Simulation summary

[PBE+SOC] Ru2Al3 (space group I4/mmm) (remark: doubtful): N(E) within ~0.2 eV of E_F = 0.272 states/eV per atom
[DFT (LDA)] RuO2 (space group P42/mnm), +3% biaxial strain in the (001) plane: N(E) within ~0.2 eV of E_F = 0.761 states/eV per atom, strain energy = 22.13 meV atom⁻¹, ⟨σ_∥⟩ (tension positive) = 11.16 GPa
[PBE+D3(BJ)] brucite MgH2O2 (space group P-3m1), at 6 GPa: elastic stiffness c33 = 144.3 GPa, elastic stiffness c44 = 47.00 GPa, VRH Poisson's ratio = 0.236 [experiment: MgH2O2 (brucite, trigonal, P-3m1) at ambient pressure: C33 = 46.3 GPa (single crystal, 300 K, Brillouin scattering), C44 = 21.7 GPa (single crystal, 300 K, Brillouin scattering)]
[DFT-PBEsol] cubic TaC: electron-phonon resistivity at 300 K = 15.0 μΩ-cm [experiment: resistivity = 30 μΩ cm (fcc, 293 K)]
[DFT-PBEsol] D022 NbAl3 (space group I4/mmm): ΔE_f = -0.43 eV per atom
[DFT-PBEsol] LiPtIn2 (space group Fm-3m): N(E) within ~0.2 eV of E_F = 0.251 states/eV per atom, mean magnitude of the group velocity on the Fermi surface = 10.83 10⁵ m/s, Hill shear modulus = 35.43 GPa, Hill-averaged Young's modulus = 95.00 GPa, elastic stiffness c11 = 119.3 GPa, elastic stiffness c12 = 89.45 GPa
[PET-OMAD-S (machine-learned potential)] InGaB2N4 (space group I-4): lowest q = 0 optical phonon frequency ν_opt (minus sign if imaginary) = 193.4 cm^-1, mean phonon thermal conductivity κ_ph at a temperature of 300 K = 32.65 W/(m K), in-plane (⊥ c) lattice thermal conductivity at room temperature = 35.58 W/(m K), κ_L along the c axis at room temperature = 26.81 W/(m K), isotopically pure lattice thermal conductivity κ_pure at room temperature, averaged over x, y and z = 33.36 W/(m K)
[DFT-PBEsol] LiAg2Ge (space group Fm-3m), same cell size and shape as LiCu2Ge: computed bandgap energy = 0.00 eV